DFT results

Crystal & Space group & System & observed & Method & Result \\
\hline
ZnO & R-3m & constrained to the NiO lattice & unstrained ZnO (P63mc): band gap 3.34 eV & PBE & computed VBM–CBM gap 1.5 eV \\
inverse perovskite Sc$_{3}$InN & - & - & - & PET-OMat-S (machine-learned potential) & Hill shear modulus 83.41 GPa; E$_{VRH}$ 197.7 GPa; C$_{11}$ 209.8 GPa; C$_{12}$ 51.85 GPa; C$_{44}$ 86.52 GPa; polycrystalline Poisson's ratio ν (Hill average) 0.185 \\
ZrFePdSi$_{2}$ & I-4m2 & - & - & PET-OMat-S (machine-learned potential) & formation energy from the elements -0.7 eV/atom \\
B2NP & P-6m2 & - & - & LDA & bulk modulus K 95 GPa \\
Ti$_{4}$CrFe$_{2}$Co & R3m & - & - & SevenNet-0 (machine-learned potential) & C$_{44}$ 53.96 GPa \\
RhCu & P-6m2 & - & - & PET-OMat-S (machine-learned potential) & bulk modulus K 185 GPa \\
NbRu$_{3}$O$_{8}$ & R-3 & uniaxial [1-100] strain of -3.6% & - & PBEsol & density of states within about 0.4 eV of the Fermi energy 0.655 states/eV per atom \\
RuPdNiSi$_{6}$ & P3m1 & - & - & LDA & ρ 5.628 g/cm³; mean nearest-neighbour distance 2.364 Å; lattice parameter a 3.910 Å; unit cell dimension c 9.689 Å; ⟨d⟩ from the Pd site to its 8 NNs 2.452 Å \\
Ba$_{2}$BiTaO$_{6}$ & Pmm2 & uniaxial [001] strain of +3% & - & AM05 & energy relative to the unstrained structure 1.189 meV/atom; σ$_{uniaxial}$ (tensile > 0) 0.916 GPa \\
ZnGeTe$_{2}$ & P4/mmm & - & - & PET-OMat-S (machine-learned potential) & C$_{44}$ 21.67 GPa; polycrystalline Poisson's ratio ν (Hill average) 0.256; longitudinal wave velocity of the polycrystalline aggregate 3.556 km/s; polycrystalline transverse sound velocity 2.037 km/s; Debye temperature (elastic) 228.8 K \\
wurtzite CdSe & P63mc & -1.2% biaxial strain in the (0001) plane & unstrained CdSe (P63mc): electron mass 0.13 m_e (at Γ) & PBE & m$_{e}$* 0.06 mₑ \\
orthorhombic lanthanum chromite & - & spins alternating (001) planes & LaCrO3 (Pnma): ordered moment 2.8 μB (powder, for Cr, neutron diffraction) & PBE+U & largest local spin magnetic moment μ$_{spin}$ 2.735 μB \\